rhombohedral ordered Mg0.8Zn0.2S0.8Se0.2 (No. 160) was studied in TASK, where its hole effective mass (harmonic mean over directions) equals 0.520 m₀.

trigonal TiV2RuN4 (No. 164) was studied in SevenNet-0 (machine-learned potential), where its lowest optical phonon frequency at Γ (imaginary shown as negative) equals -172.2 cm-1.

Within DFT (LDA), open-framework elemental silicon (Si24) (remark: without LO-TO splitting) is found to have a highest optical phonon frequency at Γ of 534 cm-1. In experiments on Si (diamond cubic, Fd-3m), the highest zone-centre phonon is 520 cm⁻¹ (single crystal, micro-Raman).

monoclinic BaSrAg2Se3 (No. 8) was studied in DFT (r2SCAN), where its formation energy from the elements equals -1.38 eV per atom.